Simulation summary

crystal  space group  case  method  remark  result  measured
CdZn3Se3Te  R3m, rhombohedral  -  HISS  -  Debye temperature derived from elastic moduli 245.4 K  -
HfWCS  P-6m2  -  GGA-PBEsol  -  single-crystal elastic constant C33 342.9 GPa; single-crystal elastic constant C44 65.00 GPa; ν_VRH 0.331; polycrystalline longitudinal sound velocity 5.047 km s⁻¹; transverse acoustic velocity vT in polycrystalline form 2.537 km s⁻¹; Debye temperature derived from elastic moduli 355.6 K  -
Hf2SnN MAX phase  P63/mmc, hexagonal  -  HSE12s  -  average DOS within approximately ±0.2 eV of the Fermi level 0.332 states/eV per atom  -
ZnGa2GeN4  I-42m, tetragonal  (001)-plane biaxial strain: +1.5%  HSE  -  calculated bandgap energy 2.8 eV  unstrained ZnGa2GeN4 (alloy, P63mc): band gap 3.02 eV
Mg2ScPd3  P4/mmm, tetragonal  -  WC  -  formation energy per atom -0.8 eV atom⁻¹  -
Sn3GeO8  Immm, orthorhombic  -  r2SCAN+D3(BJ)  doubtful: it includes the strain energy of another functional's geometry  mixing enthalpy with respect to P42/mnm GeO2 and P42/mnm SnO2 34.94 meV/atom  -
MgAg2SnS4  P-42m, tetragonal  (001)-plane biaxial strain: -3%  GGA-PBEsol  -  cell volume per atom 23 Å^3/atom  -
Al5P2SbAs2  C2, monoclinic  -  vdW-DF-C09  -  cell volume per atom 24 Å^3/atom  -
W2SSe3  P-1, triclinic  -  r2SCAN+rVV10  -  frequency of the lowest Γ-point optical mode (negative values denote imaginary frequencies) 105.7 cm⁻¹  -
LiLaSe2  R-3m  -  r²SCAN  -  mh* (harmonic average over directions) 0.894 m_0  -
SrBa3S4  R-3m, rhombohedral  -  r²SCAN  -  theoretical density 4.110 g/cc; mean distance to the closest neighbouring atom 3.152 Å; a-axis lattice constant 4.473 Å; unit cell dimension c 43.93 Å; average distance from the Ba site to its 6 nearest neighbors 3.194 Å  -
Fe7Ga  Fm-3m, cubic  -  PBEsol+DMFT  -  highest long-lived on-site d-electron moment in the paramagnetic (PM) phase 1.741 Bohr magnetons; highest instantaneous on-site magnetic moment of the d electrons 2.348 Bohr magnetons; effective mass enhancement 4.536  -